Ti2NbHfO8 (space group Pmmm) by r2SCAN => average volume per atom 11.3 A^3/atom
NaK5S3 (space group P-62m) by PBE+SOC => CBM effective mass 0.32 m_0
HfSi2N4 (space group R3m) by PBEsol (remark: doubtful) => directionally averaged hole effective mass (harmonic mean) 1.136 m_0
cubic perovskite barium titanium oxide, biaxial ε_∥ = -3%, (111) plane by PBE => lattice parameter along the a axis 3.976 Å, crystal density 6.172 g/cm³, ⟨d_NN⟩ 2.143 Å, shortest Ba nearest-neighbour distance 2.766 Å, maximum distance from Ba to its first-shell neighbors 2.855 Å, strain component in the direction normal to (111) 1.640 %; vs lab value: unstrained BaTiO3 (cubic, Pm-3m): density 6.017 g/cm³ (above 393 K); unstrained BaTiO3 (perovskite, Pm-3m): a = 4.012 Å
TaMnSe2Te2 (space group P-6m2) by revPBE (remark: not the ground state) => calculated band gap 0.00 eV
ordered AlTe0.5Se0.5 (space group Cm) by PET-OMat-S+D3(BJ) (machine-learned potential) => lowest zone-center optical phonon frequency (negative if imaginary) 40.63 cm^-1
ordered Cd0.5Zn0.5Te (space group P-4m2), biaxial ε_∥ = -1%, (001) plane by PBE => lowest zone-center optical phonon frequency (negative if imaginary) 45.84 cm^-1
ZrSn2N4 (space group P21/m), at 5 GPa by PBE => calculated lowest direct bandgap 0.919 eV
ordered Mg0.5Cd0.5Te0.75Se0.25 (space group C2), biaxial ε_∥ = -1.5%, (001) plane by HSE06@PBE => calculated band gap 2.19 eV
Ti2SnHfO8 (space group P2) by r2SCAN (remark: doubtful) => directionally averaged hole effective mass (harmonic mean) 2.581 m_0
Mg3Hg3Se2Te4 (space group P3m1) by HSE06 => calculated lowest direct bandgap 0.930 eV
SnZnCu2S3Se (space group P1), P1 configuration, 42% heteroatomic pairs by r2SCAN => configurational energy relative to the ordered P1 structure containing 50% unlike pairs 0.953 meV/atom
Ni5PtFe6 (space group P4/mmm) by PET-OMat-S (machine-learned potential) => G_H 89.98 GPa, VRH Young's modulus 207.3 GPa, c11 255.8 GPa, c12 -40.21 GPa, c13 65.80 GPa, c33 208.0 GPa
BaZn2Sn2 (space group P4/nmm), +2% biaxial strain in the (001) plane by PBEsol => strain component in the direction normal to (001) -1.675 %
SiO2 (space group P6222), +2% biaxial strain in the (10-10) plane by PBE => calculated lowest direct bandgap 5.591 eV; vs lab value: unstrained SiO2 (P42/mnm): optical gap 8.75 eV (single crystal, 290 K, optical absorption threshold)
InPbO3 (space group Pm-3m) by MACE-MPA-0 (machine-learned potential) => Debye temperature from elastic constants 284.3 K